* Hf2Ti2CN3 (R-3m, rhombohedral): DFT (r2SCAN) density of states within about 0.2 eV of the Fermi energy 0.305 states/eV per atom
* zinc blende CdSe (F-43m, cubic), -1.5% uniaxial strain along [001]: B3LYP theoretical band-gap energy 1.52 eV [experiment: unstrained CdSe (sphalerite, F-43m): band gap = 1.7 eV (300 K, direct)]
* Ga3Al2Sb5 (R3m, rhombohedral): DFT (r2SCAN) V/N 29.1 Å3/atom
* Nb2O5 (I4/mmm, tetragonal): optB88-vdW theoretical direct gap Eg,dir 1.071 eV [experiment: Nb2O5 (orthorhombic T-phase, Pbam): band gap = 3.42 eV (powder, UV-vis spectroscopy)]
* ThPt2 (Fd-3m, cubic): r2SCAN+rVV10 density of states within about 0.2 eV of the Fermi energy 0.763 states/eV per atom
* K2IrMoO6 (P4/mmm, tetragonal): DFT (r2SCAN) ΔHf -1.70 eV/atom
* V2MoS6 (P42/mnm), at 15 GPa: DFT (r2SCAN) unit cell dimension a 5.560 angstrom, c lattice constant 9.342 angstrom, theoretical density 4.487 g cm⁻³, mean nearest-neighbour (NN) spacing 2.222 angstrom, minimum first-shell coordination distance d_min of Mo 2.312 angstrom, longest center-to-vertex distance in the Mo coordination polyhedron 2.396 angstrom
* wurtzite MnO (P63mc, hexagonal), spins ferromagnetic: LAK (remark: doubtful: it includes the strain energy of another functional's geometry) ΔHf -2.02 eV/atom [experiment: MnO (Fm-3m): formation enthalpy = -385.2 kJ/mol (powder, tabulated thermochemical value)]
* Ta (Im-3m, cubic), +2% biaxial strain in the (001) plane: spline MEAM (force field) strain energy per atom 11.26 meV per atom, average in-plane stress (tensile positive) 4.715 GPa
* Gd2Mn12As3P4 (P-6, hexagonal): PBE+U net magnetic moment μ 0.51 μB per atom
* Ag4HfS4 (I-42m, tetragonal): PET-OMAD-S (machine-learned potential) C44 11.53 GPa, polycrystalline Poisson's ratio ν (Hill average) 0.360, longitudinal sound speed in the polycrystalline material 3.555 km/s, shear sound speed (polycrystalline) 1.662 km/s, θD from the mean sound velocity 198.6 K
* Ru5CuAl6 (Cmmm, orthorhombic), -3.6% uniaxial strain along [001]: DFT-PBEsol unit cell dimension a 6.025 angstrom, b 17.87 angstrom, c lattice constant 2.894 angstrom, theoretical density 7.789 g cm⁻³, mean nearest-neighbour (NN) spacing 2.542 angstrom, minimum first-shell coordination distance d_min of Al 2.530 angstrom
* Bi2ScAlO6 (P4/mmm): DFT (r2SCAN) (remark: doubtful) harmonic average of the effective mass of holes over crystal directions 1.488 mₑ
* Ga2S2Te (I41md, tetragonal): DFT-PBEsol V/N 25.4 Å3/atom
* monoclinic Na2CO3, +3% biaxial strain in the (010) plane: DFT-PBE CBM effective mass 0.61 mₑ
* Ga2NAs (R3m): DFT (LDA) density of states within about 0.2 eV of the Fermi energy 0.125 states/eV per atom
* MnAu (C2/m, monoclinic), -1.5% biaxial strain in the (100) plane: DFT-PBEsol unit cell dimension a 4.894 angstrom, b 2.889 angstrom, theoretical density 13.66 g cm⁻³, mean nearest-neighbour (NN) spacing 2.718 angstrom, minimum first-shell coordination distance d_min of Au 2.718 angstrom, longest center-to-vertex distance in the Au coordination polyhedron 2.889 angstrom
* CoP (P63/mmc, hexagonal): DFT-PBEsol V/N 11.6 Å3/atom [experiment: CoP (Pnma): volume = 11.66 Å³/atom (diffraction)]
* Hf2TiO6 (I4/mmm, tetragonal), at 4 GPa: DFT-PBEsol V/N 10.0 Å3/atom
* BaPbTi2O6 (Cm, monoclinic), on the lattice of BaPbZr2O6: DFT (r2SCAN) mean nearest-neighbour (NN) spacing 1.983 angstrom, Ti-site bond length averaged over the 6 nearest neighbours 2.121 angstrom
* NaAgCl2 (P3m1, trigonal): DFT-PBEsol theoretical band-gap energy 1.83 eV
* Cr3Si-type Nb3Sb: revPBE (remark: doubtful) density of states within about 0.2 eV of the Fermi energy 0.484 states/eV per atom
* SnGeO2 (Cmc21), at 1 GPa: DFT (LDA) theoretical band-gap energy 1.36 eV
* CsRbSCl6 (P4/nmm, tetragonal): DFT (LDA) (remark: doubtful: it includes the strain energy of another functional's geometry) relative energy E_rel (reference: F-43m ordering) -2.921 meV per atom